[LDA] HInO2 [No. 31]: formation energy per atom = -1.76 eV/atom
[PW91] BaZrS3 [No. 194] (remark: doubtful: it includes the strain energy of another functional's geometry): formation energy per atom = -2.02 eV/atom
[LDA] B2NP [No. 187] (remark: doubtful: it includes the strain energy of another functional's geometry): formation energy per atom = 0.09 eV/atom
[rSCAN] InBiSTe2, sheet: formation energy per atom = -0.32 eV/atom
[PET-OMAD-S (machine-learned potential)] Zr3Sn3N8 [No. 146]: formation energy per atom = -0.61 eV/atom
[PET-OMAD-S (machine-learned potential)] LaAg3Si2 [No. 191]: formation energy per atom = -0.20 eV/atom
[PBE+D3(BJ)] As2P5Cl3 [No. 8]: formation energy per atom = -0.10 eV/atom
[LDA] NbWMo2S8 [Pmm2] (remark: doubtful: it includes the strain energy of another functional's geometry): formation energy per atom = -1.11 eV/atom
[SCAN] Ba2LaNbO6 [No. 12] (remark: doubtful: it includes the strain energy of another functional's geometry): formation energy per atom = -3.30 eV/atom
[PBEsol] NiCuBC [Amm2]: formation energy per atom = 0.33 eV/atom
[SevenNet-l3i5 (machine-learned potential)] Ge2BiSbTe5 [P1], P1 order with 33% unlike pairs: formation energy per atom = -0.11 eV/atom
[PBE+D3(BJ)] Ga2B2N3P [No. 156]: formation energy per atom = -0.13 eV/atom
[PET-MAD-S 1.6 (machine-learned potential)] AuCu3InBi [No. 187]: formation energy per atom = 0.21 eV/atom
[vdW-DF2] CaMn2Pb2 [No. 139] (remark: not the ground state; doubtful: it includes the strain energy of another functional's geometry): formation energy per atom = 0.18 eV/atom
[RPBE] B2 CoTi [Pm-3m]: formation energy per atom = -0.38 eV/atom; vs experimental value: formation enthalpy -82.6 kJ/mol (298 K, direct synthesis calorimetry)
[LDA] 24R-SiC: formation energy per atom = -0.27 eV/atom; vs experimental value: SiC (phase not stated): formation enthalpy -15 kcal/mol, or -0.325 eV/atom (298 K)
[PET-OMat-S (machine-learned potential)] MnGaSe2I [No. 10]: formation energy per atom = -0.26 eV/atom
[LDA] Ga2AlSbAs2 [No. 156]: formation energy per atom = -0.26 eV/atom
[MACE-MPA-0 (machine-learned potential)] Ca3Sn2O7 [No. 63]: formation energy per atom = -2.49 eV/atom
[LAK] WVO4 [No. 119], initial structure: I-4m2 (remark: doubtful: it includes the strain energy of another functional's geometry): formation energy per atom = -2.45 eV/atom
[LDA] ordered In0.4Al0.4Ga0.2N [No. 5] (remark: doubtful: it includes the strain energy of another functional's geometry): formation energy per atom = -0.86 eV/atom
[PET-OMat-S (machine-learned potential)] AgFeH4 [Cmmm] (remark: doubtful: it includes the strain energy of another functional's geometry): formation energy per atom = 0.31 eV/atom
[LDA] BiSbSe3, sheet: formation energy per atom = -0.25 eV/atom
[PBEsol] ordered PbS0.5Se0.5 [No. 164]: formation energy per atom = -0.42 eV/atom
[LDA] HfTi3NbN5 [No. 160] (remark: doubtful: it includes the strain energy of another functional's geometry): formation energy per atom = -2.24 eV/atom
[PBE] ordered Ca0.5Sr0.5ZrO3 [No. 123]: formation energy per atom = -3.21 eV/atom
[PBEsol] Pd6Ge2Si [No. 174]: formation energy per atom = -0.63 eV/atom
[TPSS] In3NPAs [No. 156] (remark: doubtful: it includes the strain energy of another functional's geometry): formation energy per atom = 0.06 eV/atom
[PBE+D3(BJ)] TaTiSe4 [No. 187]: formation energy per atom = -0.89 eV/atom
[PBEsol] RbAsF6 [No. 148]: formation energy per atom = -2.47 eV/atom
[PBE] Mn3Fe3GaGe [P4mm]: formation energy per atom = -0.08 eV/atom
[PBE+D3(BJ)] PdS2 [No. 61]: formation energy per atom = -0.37 eV/atom; vs experimental value: formation enthalpy -78 kJ/mol (give or take 0.044, at 298 K)